Formula	Symmetry	System	Functional	Result	experiment
Cs4AsF3	Cmcm	(101) surface plane	r2SCAN+rVV10	work function 1.12 eV	-
ReSb5O12(SO4)4	R3	-	r2SCAN+rVV10	density 4.96 g/cm³; energy above competing phases 12 meV/atom; cohesive energy 4.41 eV/atom	-
Ca2Al2Ge2Te	P63mc	-	hybrid DFT (HSE06)	computed least direct gap 0.57 eV; computed band gap with spin-orbit coupling 0.22 eV	-
KMg2BiTe	Pnma	-	r2SCAN+rVV10	volume 33.3 Å³/atom	-
Hg2(OH)F3·H2O	P21/m	-	hybrid DFT (HSE06)	computed band gap 3.37 eV	-
Al5Mo7N14	Cmcm	(111) surface plane	DFT (PBEsol)	surface energy 2.75 J/m2	-
Cu5Sb4Te5	Imm2	(100) surface plane, slab: large	DFT (r2SCAN)	adsorption energy of F by r2SCAN 0.32 eV	-
Fe7N2	C2221	-	DFT (r2SCAN)	density 7.28 g/cm³; cohesive energy 4.69 eV/atom; states at Fermi level 0.495 per eV per atom	-
LiB26N26	P-3	-	r2SCAN+D4	volume 8.7 Å³/atom	-
MgBe2Te2Se	P3m1	-	hybrid DFT (HSE06)	computed band gap 2.76 eV	-
Mo9Zn7Al20	C2/m	-	OFR2	formation energy -0.29 eV/atom	-
ThMo2O8	P21/c	-	DFT (r2SCAN)	volume 16.9 Å³/atom	ThMo2O8 (Pbca): volume 16.53 Å³/atom (diffraction)
Hf3ZnO	Cmcm	-	DFT (r2SCAN)	magnetic moment 0.00 μB/atom	-
RbCu9HgMnSb4S13	P1	-	hybrid DFT (HSE06)	formation energy -0.40 eV/atom	-
CeNi3	P63/mmc	-	r2SCAN+rVV10	volume 14.0 Å³/atom	-
W4Te11SeO48	P-1	-	r2SCANh	formation energy -1.19 eV/atom	-
Ba2Sr2HfZr3O12	P21/c	-	DFT (r2SCAN)	density 6.34 g/cm³; energy above competing phases 8 meV/atom; cohesive energy 6.86 eV/atom	-
SrMgCdP2	P21/c	temperature: 300, carriers: holes, doping: 19	DFT (r2SCAN)	mobility of holes at 300 K by AMSET along the second-best axis 51 cm²/(V s); share of polar phonons in the pure crystal's scattering of holes at 300 K 98 %; rate at which polar phonons scatter holes in the pure crystal at 300 K 57.7 per ps; mobility with 10¹⁹ holes per cm³ at 300 K by AMSET 61 cm²/(V s); conductivity with 10¹⁹ holes per cm³ at 300 K by AMSET 98 S/cm; peak power factor with holes at 300 K by AMSET along the best axis 26.5 μW/(cm K²)	-
Tl2Sc6Sb3Te6	P63/mcm	-	DFT (r2SCAN)	magnetic moment 0.00 μB/atom	-
Cu2ZnO4	I41/amd	-	r2SCAN+U	magnetic moment 0.00 μB/atom	-
GeOsSe	Pmn21	-	DFT (r2SCAN)	electronic permittivity by r2SCAN 17.63	-
Ba2Mo2O3(O2)F8	P1	-	DFT (r2SCAN)	magnetic moment 0.00 μB/atom	-
MoTeSe	P21/c	-	rev-vdW-DF2	magnetic moment 0.00 μB/atom	-
LiF2	Pnnm	-	r2SCAN+rVV10	shear modulus 31 GPa; Young's modulus 79 GPa	-